Formula  Functional  Vickers hardness (empirical estimate) [GPa]  Longitudinal speed of sound in a polycrystal [km/s]  Transverse speed of sound in a polycrystal [km/s]  Elastic Debye temperature [K]  measured
Ge  GFN1-xTB (tight binding)  4.969  4.786  2.579  295.6  Vickers hardness = 8 GPa, longitudinal speed of sound = 5.32 km/s, transverse speed of sound = 3.207 km/s (cubic, 0 K), Debye temperature = 374 K (compiled low-temperature limit)
Si  CHGNet 0.3.0 (machine-learned potential)  6.403  7.473  4.302  520.9  Knoop hardness = 1150 kgf/mm² (cubic, 298 K), longitudinal speed of sound = 8430 m/s, or 8.43 km/s, transverse speed of sound = 5.35 km/s (298 K, isotropic average from elastic moduli), Debye temperature = 658 K (diamond)